- orthorhombic Ti2VHfO8 (Cmm2), +1% biaxial strain in the (100) plane, other dimensions held: LAK magnetic moment 0.08 μB per atom
- tetragonal SnCuAg2 (I-4m2): MACE-MPA-0 (machine-learned potential) lowest zone-center optical phonon frequency (negative if imaginary) 78.26 cm⁻¹
- fluorite-type SrCl2 (Fm-3m): r2SCAN+D3(BJ)-ATM (remark: without LO-TO splitting) highest-frequency Γ mode without LO–TO splitting 187 cm⁻¹
- orthorhombic GaPtCa (Pnma), -1% uniaxial strain along [100]: r²SCAN lattice parameter a 7.022 Å, b-axis lattice constant 4.433 Å, c lattice constant 7.604 Å, calculated density 8.556 g/cm3, average nearest-neighbour interatomic distance 2.720 Å, minimum first-shell distance around Pt 2.596 Å [experiment: GaPtCa (Pnma): a = 7.184, b = 4.429, c = 7.595 Å (diffraction, on the paper's own axes)]
- monoclinic PtZrS4 (P2/m), -2% uniaxial strain along [010]: PBE+D3(BJ) E_strained − E_unstrained 3.821 meV per atom, σ_uniaxial (tensile > 0) -3.066 GPa
- cubic TiAl2 (Fm-3m): GGA-PBE elastic constant C44 6.80 GPa, Hill-averaged Poisson ratio 0.452, polycrystalline longitudinal sound velocity 5.346 km/s, isotropic aggregate V_S 1.587 km/s, Debye temperature (elastic) 198.5 K
- monoclinic VFePbO5 (C2/m): PBE+U V/N 14.8 Å³/atom
- Cs2SnPbCl3Br3 (Pm), at 3 GPa: SevenNet-l3i5+D3(BJ) (machine-learned potential) V/N 32.4 Å³/atom
- cubic YF3 (Pm-3m): GGA-PBE Hill-averaged Poisson ratio 0.323
- HfTi2Nb2N5 (R-3m), -1.2% uniaxial strain along [11-20]: PET-MAD-S 1.6 (machine-learned potential) V/N 10.4 Å³/atom
- orthorhombic Sn3S2Se (Immm), -1% biaxial strain in the (100) plane: GGA-PBEsol first-shell S bond distance (max.) 2.880 Å, (100) out-of-plane strain 0.789 %
- tetragonal VTiO4 (I-4m2): GGA-PBE DOS near E_F (about ±0.2 eV) 0.503 states/eV per atom, spin polarization ratio near the Fermi energy 94.69 %, maximum local spin moment 1.068 μ_B
- cubic PbZn (Pm-3m): GGA-PBE (remark: without LO-TO splitting) highest-frequency Γ mode without LO–TO splitting 82 cm⁻¹
- trigonal MnPdFe2 (P3m1): PET-OMat-S (machine-learned potential) (remark: not the ground state) elastic constant C44 48.03 GPa, Hill-averaged Poisson ratio 0.229, polycrystalline longitudinal sound velocity 4.467 km/s, isotropic aggregate V_S 2.648 km/s, Debye temperature (elastic) 377.4 K
- 3R-MoSe2, -3% biaxial strain in the (0001) plane: PBE+D3(BJ) E_strained − E_unstrained 26.11 meV per atom, average in-plane stress (σ_xx + σ_yy)/2 (tensile > 0) -7.276 GPa
- alpha-Si3N4, -0.5% uniaxial strain along [11-20]: GFN1-xTB (tight binding) electron band mass 0.89 m0 [experiment: Si3N4 (amorphous): electron mass 0.5 m_e (film, approximate value)]